Calculated properties

We ran HSE06 on a (100)-oriented tetragonal YTi2Ir2 surface in I4/mmm (t_film = 6.3 Å) and found that its theoretical band gap is 0.00 eV. When monoclinic Mo4SeS2Te5 in Cm is calculated with r2SCAN+rVV10, the theoretical band gap is 0.50 eV. We ran PBEsol+SOC on a (001)-oriented monoclinic Ce2Br5 surface in P2_1/m (t_film = 13.4 Å) and found that its theoretical band gap is 0.00 eV. When a (100)-oriented tetragonal MgIrGe surface in P4/nmm (t_film = 10.2 Å) is calculated with HSE12, the theoretical band gap is 0.00 eV. When a (10-10)-oriented hexagonal MgAg3Zn3 surface in P6_3/m (t_film = 13.0 Å) is calculated with HSE12, the theoretical band gap is 0.00 eV. When monoclinic Cd3Zn2SeS4 in Cm is calculated with PBEsol, the theoretical band gap is 0.65 eV. When a sheet of BiSbSe2Te in R3m (1 layer) is calculated with PBEsol+D3, the theoretical band gap is 0.83 eV. When bulk BiSbSe2Te (tetradymite solid solution, R-3m) is measured, the band gap is 0.3 eV (77 K, scanning tunneling spectroscopy). We ran HSEsol on a (010)-oriented monoclinic KHO surface in P2_1/c (t_film = 9.8 Å) and found that its theoretical band gap is 4.36 eV.